Simulation summary

L12 Pd$_{3}$Ti by AM05 -> atomic volume 14.4 Å³ per atom; vs expt.: volume = 13.94 Å³/atom (diffraction)
Ga$_{5}$N$_{4}$Sb (I$\bar{4}$m2) by DFT (PBEsol) -> atomic volume 14.3 Å³ per atom
PtSi$_{2}$Ti$_{2}$ (Immm) by DFT (r2SCAN) -> atomic volume 14.9 Å³ per atom
epsilon-Au$_{3}$In, (001) biaxial strain, ε = +1.5% by hybrid DFT (HSE06) -> atomic volume 18.6 Å³ per atom; vs expt.: unstrained Au3In (Pmmn): volume = 17.98 Å³/atom (diffraction)
Na$_{3}$P$_{2}$SbSr$_{3}$ (P$\bar{6}$2m) by DFT (r2SCAN) -> atomic volume 27.3 Å³ per atom
LiPtSiY (F$\bar{4}$3m) by DFT (r2SCAN) -> atomic volume 16.6 Å³ per atom
Mo2IrNi (Pmm2) by hybrid DFT (HSE06) -> atomic volume 13.7 Å³ per atom
Ge$_{3}$O$_{8}$Ti (Pmmm) by DFT (PBEsol) -> atomic volume 9.7 Å³ per atom
GeO$_{2}$ (Pnma) by DFT (PBEsol) -> atomic volume 10.2 Å³ per atom; vs expt.: GeO2 (P42/mnm): volume = 9.21 Å³/atom (diffraction)
MnNi$_{5}$ (Cmmm) by DFT (r2SCAN) -> atomic volume 11.0 Å³ per atom
OSe$_{2}$Sr$_{3}$ (P$\bar{3}$m1) by SevenNet-0 (machine-learned potential) -> atomic volume 26.1 Å³ per atom
TeO2 (C2), at 4.5 GPa by PET-OMat-S (machine-learned potential) -> atomic volume 14.3 Å³ per atom; vs expt.: TeO2 (P41212) at ambient pressure: volume = 14.66 Å³/atom (diffraction)
MoTe$_{6}$V$_{2}$ (C2/m) by rVV10 -> atomic volume 26.2 Å³ per atom
Ta5V (P4/mmm), +3% uniaxial strain along [110] by rev-vdW-DF2 -> atomic volume 17.4 Å³ per atom
AgCuAl2Te4 (I-4), +1% biaxial strain in the (100) plane by PET-OMAD-S (machine-learned potential) -> atomic volume 28.7 Å³ per atom
CaAuLiGe2 (I-4m2) by r2SCAN+rVV10 -> atomic volume 19.0 Å³ per atom
BaS$_{2}$Se$_{4}$Sr$_{5}$ (C2/m) by DFT (r2SCAN) -> atomic volume 30.7 Å³ per atom
AgCu$_{4}$In (F$\bar{4}$3m) by SevenNet-0 (machine-learned potential) -> atomic volume 14.4 Å³ per atom
Ba4P2S (Cmce) by hybrid DFT (HSE06) -> atomic volume 38.5 Å³ per atom
C$_{4}$Mo$_{2}$NbTa (Pmm2) by MACE-MPA-0 (machine-learned potential) -> atomic volume 10.9 Å³ per atom
CdKNaTe$_{2}$ (I$\bar{4}$m2) by hybrid DFT (HSE06) -> atomic volume 34.3 Å³ per atom
O$_{6}$PbSnSr$_{2}$ (P2$_{1}$/c) by DFT (PBEsol) -> atomic volume 14.0 Å³ per atom
TaRuNiCu (Pmmm) by DFT (PBEsol) -> atomic volume 13.0 Å³ per atom
Ga3AlP2Sb2 (R3m) by DFT (r2SCAN) -> atomic volume 24.6 Å³ per atom
CdMg$_{4}$O$_{6}$Zn (C2/m) by DFT (r2SCAN) -> atomic volume 10.0 Å³ per atom
GeTe$_{2}$ (Pbcn) by hybrid DFT (HSE06) -> atomic volume 30.7 Å³ per atom
Ti2ZnAl (P4/mmm) by rMS-RPBEl -> atomic volume 15.8 Å³ per atom
Rh$_{3}$Ta (R$\bar{3}$m) by hybrid DFT (HSE06) -> atomic volume 14.2 Å³ per atom; vs expt.: Rh3Ta (Pm-3m): volume = 14.38 Å³/atom (diffraction)
LuSi (Cmcm) by DFT (PBEsol) -> atomic volume 19.4 Å³ per atom
Ge$_{2}$NbO$_{8}$Y (I$\bar{4}$m2) by DFT (r2SCAN) -> atomic volume 11.9 Å³ per atom
CuPd$_{2}$Sc (P4/mmm) by PET-OMat-S (machine-learned potential) -> atomic volume 15.4 Å³ per atom
GeLi$_{2}$MgS$_{2}$Se$_{2}$ (C2) by DFT (r2SCAN) -> atomic volume 22.2 Å³ per atom